Computed values

- monoclinic K2Cu9CdV6O26 (Pm, no. 6): r²SCAN+U theoretical direct band gap 1.68 eV
- antifluorite Sr2Si: HSE06 hybrid DFT theoretical direct band gap 0.77 eV, theoretical E_g^SOC 0.74 eV
- orthorhombic ZnAlON (Pmn21, no. 31): HSE06 hybrid DFT theoretical direct band gap 3.65 eV
- tetragonal Ba3Hf2O7 (I4/mmm, no. 139): HSE06 hybrid DFT theoretical direct band gap 5.29 eV, theoretical E_g^SOC 5.17 eV
- monoclinic Cu2HgSiSe2S2 (C2, no. 5): HSE06 hybrid DFT theoretical direct band gap 1.23 eV, theoretical E_g^SOC 1.22 eV
- CoHPO3·H2O (Pca21): r²SCAN+U+rVV10 theoretical direct band gap 3.54 eV
- Na2LiAlH6 (Fm-3m): HSE06 hybrid DFT theoretical direct band gap 3.90 eV
- YBiO3 (R3c): HSE06 hybrid DFT theoretical direct band gap 4.46 eV; vs experiment: YBiO3 (defective fluorite-type cubic, Fm-3m): smallest direct gap = 3.6 eV (film, spectroscopic ellipsometry and optical transmission)